Calculated properties

Task: estimate the r2SCAN result for CuNi3O7 (P-1).
Answer: maximum atomic magnetic moment μ_max 0.98 Bohr magnetons, spontaneous magnetization 0.00 T and E(lowest non-FM order) − E(FM) -3 meV per magnetic atom

Experiment gives NiAs2O6 (P-31m) an ordered moment of 2.11 μB (for Ni).
Task: estimate the r2SCAN+U result for NiAs2O6 (P-31m).
Answer: maximum atomic magnetic moment μ_max 1.75 Bohr magnetons, spontaneous magnetization 0.00 T and E(lowest non-FM order) − E(FM) -6 meV per magnetic atom

Task: estimate the r2SCAN result for CuAl2S4 (Fd-3m) (remark: the magnetic order is undecided).
Answer: maximum atomic magnetic moment μ_max 0.15 Bohr magnetons, spontaneous magnetization 0.00 T, abs((N_↑ − N_↓)/(N_↑ + N_↓)) at EF 0.00 % and E(lowest non-FM order) − E(FM) -1 meV per magnetic atom

Task: estimate the r2SCAN result for CsTa3Te3 (P63/m).
Answer: maximum atomic magnetic moment μ_max 0.39 Bohr magnetons, spontaneous magnetization 0.00 T, abs((N_↑ − N_↓)/(N_↑ + N_↓)) at EF 0.00 % and E(lowest non-FM order) − E(FM) -26 meV per magnetic atom